r²SCAN with independent particles and HSE06's gap, where absorption reaches 1 per μm gives In2GaAsS3 [P3m1, #156] (remark: 0.32 eV above the gap) an E(α = 1 μm⁻¹) of 1.92 eV. r²SCAN+rVV10 predicts that the (20-1) surface plane of InAl4As5 [P2_1, #4] has a surface energy γ of 0.8 J m-2. r2SCAN meta-GGA gives CaCdHf2O6 [R3, #146] a mean atomic volume of 13 Å³/atom. r2SCAN meta-GGA gives the (210) surface of NbCuSi [Pnma] a work function Φ of 4.7 eV. r2SCAN meta-GGA gives CsSiAsTe [P-43m, #215] a crystal density of 2.93 g/cm^3, an energy relative to the most stable decomposition products of 111 meV atom⁻¹ and a cohesive energy of the solid of 3.16 eV/atom. r2SCAN meta-GGA predicts that Ta3Tc [P4/nmm] has a mean atomic volume of 17 Å³/atom. HSE06 hybrid DFT gives Nd3In2Al3O12 [Ia-3d, #230] (remark: 4f levels left out) a calculated smallest direct band-gap energy E_g,dir of 5.19 eV. r2SCAN meta-GGA gives TaBS [P-3m1, #164] a mean atomic volume of 15 Å³/atom. r²SCAN+U+rVV10 predicts that the (20-1) surface plane of WOF6 [Cm, #8] has a surface energy γ of 0.1 J m-2. r2SCAN meta-GGA predicts that Tl3Ti(AsO4)3 [P213] has a calculated energy band gap of 2.6 eV. HSE06+D3 gives CuCdAuSiTe4 [I-4, #82] a net spin moment of 0.0 Bohr magnetons per atom. r²SCAN, intrinsic part, bands filled at 300 K gives Na2Pt3Sb [R-3m, #166] a spin-Hall conductivity (SHC) at the r²SCAN level of 154 ħ/e S/cm and a collinear spin Hall conductivity from r2SCAN with spins parallel to the spin current of 374 ħ/e S/cm. full matrix elements in PBEsol, on HSE06's bands gives 2H-AgGaO2 (carriers: holes) a μ_p (full-matrix-element calculation) of 15 cm² V⁻¹ s⁻¹. r²SCAN+rVV10 gives LiGaGe2Si5As2 [P3m1, #156] a bulk modulus of 61 GPa. isotropic Eliashberg theory in r²SCAN gives rocksalt NbC a T_c (isotropic Migdal–Eliashberg) of 16.3 K. Experimentally, it has a superconducting temperature of 11 K (B1, near-stoichiometric, C/Nb 0.98-1.00). r²SCAN, from the Fermi surface gives Zn3GaAl4 [P3m1, #156] a mean plasma frequency of 8.59 eV. r2SCAN meta-GGA predicts that BeSnN2 [Pna2_1, #33] has a net spin moment of 0.0 Bohr magnetons per atom. r2SCAN meta-GGA gives the (01-18) surface plane of HfTi4Mo3 [R-3m, #166] a work function Φ of 4.3 eV. HSE06 hybrid DFT predicts that K2Ba3Ta2W2O15 [P-3m1, #164] has a calculated energy band gap of 4.7 eV. HSE06 hybrid DFT predicts that LiAu [Fm-3m, #225] (spin-restricted) has a mean atomic volume of 18 Å³/atom. DFT (PBEsol) predicts that MoNi [Pmma, #51] has an E_f of 0.0 eV/atom. r²SCAN, harmonic predicts that cubic ZrV2O7 [Pa-3, #205] has a r2SCAN frequency of the lowest optical mode at Γ (negative values denote imaginary frequencies) of 50 cm^-1, a highest zone-centre mode frequency from r²SCAN, neglecting LO–TO splitting of 1046 cm^-1, a softest cell-doubling zone-boundary phonon in r2SCAN (imaginary frequencies given as negative) of 9 cm^-1, a largest-magnitude imaginary frequency in the r2SCAN phonon spectrum (shown as negative, 0 if none) of 0 cm^-1, a maximum phonon frequency (r2SCAN) of 1047 cm^-1 and a phonon DOS centroid (r2SCAN) of 388 cm^-1. Measurements on it find a highest zone-centre phonon of 1023 cm⁻¹ (powder, 295 K, Raman). PBE0 predicts that CaTiSiO5 [C2/c, #15] has a calculated energy band gap of 5.5 eV. r2SCAN meta-GGA gives the (110) surface plane of WOBr4 [I4, #79] a surface energy γ of 0.0 J m-2.